Calculated properties

formula  symmetry  case  theory  remark  result  measured
rhombohedral KNbO3  #160  -  DFT (LDA)  without LO-TO splitting  highest zone-center phonon 565 cm-1  highest zone-centre phonon 600 cm⁻¹ (A1(TO) frequency)
MnCo4Ga3  #166  -1.2% biaxial strain in the (0001) plane  DFT-r2SCAN  -  lattice constant a 3.986 Å; lattice constant c 19.95 Å; density 9.070 g/cm³; mean distance to the nearest neighbour 2.429 Å; shortest distance from Mn to its first shell of neighbours 2.457 Å; longest distance from Mn to its first shell of neighbours 2.519 Å  -
Ga4PBiSb2  #160  -  PET-MAD-S 1.6 (machine-learned potential)  -  elastic constant C44 29.06 GPa; Poisson's ratio (Hill average) 0.244; longitudinal speed of sound in a polycrystal 4.013 km/s; transverse speed of sound in a polycrystal 2.334 km/s; elastic Debye temperature 255.6 K  -
Ta5Mn  #123  -  DFT-HSE06  -  bulk modulus 216 GPa  -
GaN  #136  -  DFT-PBEsol  -  computed band gap 1.87 eV  GaN (P63mc): band gap 3.3 eV (0 K, direct)
TaWGe  P4/nmm  on the lattice of TaVGe  vdW-DF2  -  computed band gap 0.00 eV  -
Bi3O4Br  #123  -  SevenNet-0 (machine-learned potential)  without LO-TO splitting  highest zone-center phonon 496 cm-1  -
Zr4CdGa  I422  +1% uniaxial strain along [110]  MACE-MPA-0 (machine-learned potential)  without LO-TO splitting  highest zone-center phonon 176 cm-1  -
MgHg3SeTe2S  Pm  -  WC  -  formation energy -0.42 eV/atom  -
Sc4ZrRh  P4/mmm  -  PET-OMat-S (machine-learned potential)  -  bulk modulus 71 GPa  -
TaRuP  #216  -  DFT-PBEsol  -  bulk modulus 225 GPa  -
Mg2PtAg  #225  -  DFT-r2SCAN  -  density of states within about 0.2 eV of the Fermi level 0.294 states/eV per atom; mean Fermi velocity 11.11 10⁵ m/s; Drude plasma energy (mean over directions) 7.770 eV; resistivity times mean free path, ρλ (mean over directions) 9.378 10⁻¹⁶ Ω m²  -
BiSeO  #139  at 6 GPa  DFT-PBEsol  -  lowest optical phonon at the zone centre (negative if imaginary) 50.18 cm⁻¹  -
La3AlC  #221  -  DFT-PBEsol  -  volume 27.0 Å³/atom  -
BeZnSi2P4  I-4  -  DFT-PBEsol  -  elastic Debye temperature 576.8 K  -
SnPbGe2Te6  #149  -  DFT (LDA)  -  lowest optical phonon at the zone centre (negative if imaginary) 11.87 cm⁻¹  -
K2LaTlI6  R3  -  DFT-r2SCAN  -  density 3.953 g/cm³; mean distance to the nearest neighbour 3.279 Å; lattice constant a 8.712 Å; lattice constant c 22.68 Å; mean distance from the La site to its 6 nearest neighbours 3.189 Å  -
Cs2Li3At5  #12  +2.4% biaxial strain in the (100) plane  PET-MAD-S 1.6 (machine-learned potential)  doubtful: it relaxed to a cell whose proportions differ from the given one's by over 8%  energy relative to the unstrained cell 2.323 meV/atom; mean in-plane stress, positive in tension 0.245 GPa  -
Hf2WPd  #123  +4.5% uniaxial strain along [110], other dimensions held  DFT-HSE06  -  density of states within about 0.2 eV of the Fermi level 0.584 states/eV per atom; mean Fermi velocity 5.024 10⁵ m/s; energy relative to the unstrained cell 29.00 meV/atom; uniaxial stress, positive in tension 10.90 GPa  -
pyrochlore Lu2Ti2O7  Fd-3m  at 4.5 GPa  DFT-PBEsol  -  lowest optical phonon at the zone centre (negative if imaginary) 20.90 cm⁻¹; mean electronic relative permittivity 6.091; long-wavelength refractive index (mean over directions) 2.468; birefringence (extraordinary less ordinary index) 0.000  -
MgTiNi4  #216  on the lattice of MgHfNi4  LAK  -  computed band gap 0.00 eV  -
Rh3Zn  #194  -  DFT-HSE06  -  density of states within about 0.2 eV of the Fermi level 0.561 states/eV per atom  -
CaLaAgTe3  #11  -  DFT-r2SCAN  -  lattice constant a 9.045 Å; lattice constant b 4.391 Å; lattice constant c 9.860 Å; density 5.821 g/cm³; mean distance to the nearest neighbour 3.018 Å; β of the conventional cell 102.7 °  -
Li4HF3  #221  +1.5% shear strain between [110] and [001]  DFT-PBEsol  -  energy relative to the unstrained cell 0.327 meV/atom; shear stress 0.865 GPa  -
TiGeO4  #119  -  PET-MAD-S 1.6 (machine-learned potential)  -  energy of mixing from TiO2 and GeO2 in the I41/amd structure 24.84 meV/atom  -
GaAl4P5  #119  -  HSEsol  -  computed smallest direct gap 2.306 eV  -
Ba2CaGeTe4  #10  on the lattice of Ba2CaSnTe4  DFT-r2SCAN  -  mean distance to the nearest neighbour 3.284 Å; mean distance from the Ge site to its 6 nearest neighbours 3.197 Å  -
LuScN2  #12  -  SevenNet-0 (machine-learned potential)  -  volume 12.5 Å³/atom  -
Cd3Zn2Se3STe  #8  -1% uniaxial strain along [010]  DFT-HSE06  -  longest distance from Cd to its first shell of neighbours 2.806 Å; mean transverse strain 0.304 %  -
Ga2AlAs3  P31m  -  DFT-PBEsol  -  electron effective mass 0.06 m_e  -
K2BaSnI6  R3  +1.6% uniaxial strain along [11-20], other dimensions held  DFT-PBEsol  -  energy relative to the unstrained cell 0.779 meV/atom; uniaxial stress, positive in tension 0.331 GPa  -
r-BN  R3m  at 3 GPa  r2SCAN+rVV10  doubtful  lattice thermal conductivity along the c axis at 300 K 23.17 W/(m K)  BN (hexagonal, P63/mmc) at ambient pressure: thermal conductivity 3 W/(m K) (along c, approximate value)